Simulation summary

Crystal  Space group  Functional  Mean atomic volume [Å³ per atom]  observed
Mn₄FeRu₃Ni₄Ga₄  No. 215  LDA  12  -
Pd2AuZn  Fm-3m  PBEsol  15  -
Ca₃STe₂  No. 194  r2SCAN  29  -
strontium pyroniobate  No. 12  HSE06  18  Sr2Nb2O7 (Cmc21): volume 13.58 Å³/atom (diffraction)
tristrontium diarsenide  No. 71  r2SCAN  40  -
Rh₅CuAl₄  No. 123  SevenNet-l3i5 (machine-learned potential)  14  -
SrPtZn  No. 62  SevenNet-l3i5 (machine-learned potential)  22  -
LaYO₂Te  No. 107  TM  20  -
RuZn₃  No. 139  r2SCAN  13  volume 13.80 Å³/atom (293 K, diffraction)
AgCdGaSe₃  No. 9  PBEsol  26  -
Sn₂AsTe  No. 166  PBEsol  27  -
ZrSnSiGeO8  I-4m2  BLYP  12  -
Ta₈BP₃  No. 89  PET-MAD-S 1.6 (machine-learned potential)  15  -
Ni6CuAgAl4  I4/mmm  PET-OMat-S (machine-learned potential)  12  -
La2YLuO6  R3  r2SCAN  16  -
InGa₂BNP₃  No. 1  r2SCAN  17  -